Calculated properties

Nb5Se4 (I4/m, no. 87) / r2SCAN+rVV10 / net magnetization 0.00 μB/atom
As2Se2S (Pnma, no. 62), (1 0 0) surface / r2SCAN+rVV10 / VBM depth below vacuum 5.28 eV
Ba2(O2)F2 (C2/m, no. 12), (0 0 1) surface / band alignment in G0W0 (on r2SCAN's bands) (remark: about 0.9 eV less on a face of like energy) / quasiparticle ionisation energy (IE) from G_0W_0 6.70 eV / electron affinity χ of the lowest-energy surface from G_0W_0 0.46 eV
FeB-type LaCu / r2SCAN / G 14 GPa / E-modulus 38 GPa
hexagonal close-packed Mo / r2SCAN / calculated VBM–CBM gap 0.00 eV [experimental value: Mo (phase not stated): band gap = 0 eV (a metal, no gap)]
Li3YS3 (R-3, no. 148) / r2SCAN+rVV10 / B_0 51 GPa
Ba2ZnGe3 (Fmmm, no. 69) / r2SCAN / formation energy -0.60 eV atom⁻¹
inverse Heusler Fe2CoSi (F-43m), (110) surface / r2SCAN / E_ad of O using r²SCAN -0.77 eV / E_ad of C using r²SCAN 1.68 eV / difference in adsorption energies (C minus O) at the r²SCAN level 2.451 eV
CsCl-type ScPd, Va_Sc^0 / r2SCAN / M_tot(with vacancy) − M_tot(pristine) 0.00 μ_B
LiGeBO4 (I-4) / HSE06 / calculated VBM–CBM gap 6.81 eV
HgSnS3 (P2_1/m, no. 11) / r2SCAN / calculated VBM–CBM gap 0.74 eV
GdVO4 (I41/amd), interstitial H / r2SCAN+U / H binding energy (one added atom) -0.52 eV / effective volume of one added hydrogen atom 3.5 Å³ / change in total cell magnetisation on addition of one hydrogen atom 1 μ_B
CsCl-type RuSi, (2 1 1) surface / r2SCAN / surface formation energy 1.99 J m-2
SrCu3Si2 (P6/mmm) / r2SCAN / formation energy -0.15 eV atom⁻¹
CaSe3 (P-42_1m, no. 113), (1 0 0) surface / r2SCAN / VBM depth below vacuum 5.80 eV
Cd2GaBi5 (Cm) / r2SCAN+rVV10 / net magnetization 0.00 μB/atom
LiGeSbTe3 (P1, no. 1) / r2SCAN+rVV10 / density ρ 5.73 g/cm³ / E_hull (compound itself excluded from the hull) 24 meV per atom / cohesive energy per atom 3.01 eV atom⁻¹
FeNi4Zn3 (P4/mmm, no. 123) / r2SCAN / formation energy -0.20 eV atom⁻¹
alpha-SrAl2O4 / HSE06 / atomic volume 13.8 Å³/atom [experimental value: volume = 13.71 Å³/atom (diffraction)]
Hg2NpO4 (C2/c, no. 15) / r2SCAN+rVV10 / formation energy -1.76 eV atom⁻¹
Cu2HfGa (P6_3/mmc, no. 194) / r2SCAN / formation energy -0.33 eV atom⁻¹
CoRu3 (P-6m2, no. 187) / r2SCAN / B_0 291 GPa
InTi4N3 (P6_3/mmc, no. 194) / r2SCAN / formation energy -1.60 eV atom⁻¹
Ni2O3 (R-3c, no. 167), (0001) surface, slab: large / r2SCAN / E_ads of COOH (r2SCAN) -1.16 eV / E_ads of HCOO (r2SCAN) -0.09 eV / adsorption energy of COOH relative to that of HCOO at the r²SCAN level -1.072 eV